cadmium metatitanate (CdTiO3) in Pnma, -1.6% uniaxial strain parallel to [001]; PET-OMAD-S (machine-learned potential); cell volume per atom 10.8 A^3/atom; vs experimental value: unstrained CdTiO3 (Pna21): volume 11.03 Å³/atom (diffraction)
W3CrB4 in Imm2; LAK; DOS near EF (about ±0.2 eV) 0.374 states/eV per atom
Cu1 Ni1 Pt2 in P-1; HSE06 hybrid DFT (remark: doubtful); total magnetic moment per atom 0.41 Bohr magnetons per atom
cobalt monoboride (CoB) in Pnma, [100]–[010] shear strain: +3%; optB88-vdW (remark: doubtful: the average over energy may be far from the value at the Fermi level itself, and can even change the other way); DOS near EF (about ±0.2 eV) 0.201 states/eV per atom
Ge1 O6 Sn2 Zn3 in P4mm; DD-r²SCANH; calculated Eg^dir 3.170 eV
rhombohedral Bi in R-3m, +2% biaxial strain in the (10-10) plane; PET-OMAD-S (machine-learned potential); E_strain 3.966 meV/atom; mean in-plane normal stress in the tension-positive convention 0.885 GPa
Sc4CoAu2Ga in R-3m; DFT (PBEsol); formation energy -0.64 eV atom⁻¹
Mo5 W2 in I4/mmm; SevenNet-l3i5 (machine-learned potential); wavenumber of the lowest-lying optical phonon at the Brillouin zone centre (negative if imaginary) 58.34 cm⁻¹
LiScPdNi in F-43m; r²SCAN-L; formation energy -0.43 eV atom⁻¹
Ge1 Pt3 S4 in Pmm2; HSE06 hybrid DFT; calculated band-gap energy 0.00 eV
Fe6 In1 Si1 in P-6m2; WC; DOS near EF (about ±0.2 eV) 0.556 states/eV per atom; spin polarization near the Fermi level -27.30 %; largest atomic spin magnetic moment 2.209 μB
Al3 Co1 Si2 Y3 in P-62m; HSE06 hybrid DFT; formation energy -0.74 eV atom⁻¹